Computed values

* CsScS2 (space group P63/mmc), at 6 GPa: r²SCAN+D3(BJ)-ATM computed band-gap energy 1.8 eV
* Cl4ORh4S3 (space group P3m1): HSE06 computed band-gap energy 2.2 eV
* gamma-tellurium dioxide, +4.5% shear deformation between [010] and [001]: HSE06 computed band-gap energy 4.2 eV; vs expt.: unstrained TeO2 (amorphous): optical gap = 3.79 eV (bulk glass)
* Ga3InN4 (space group Amm2): PBEsol computed band-gap energy 0.8 eV; vs expt.: Ga3InN4 (alloy, P63mc): band gap = 2.55 eV (film, 105 nm, 295 K, optical transmission)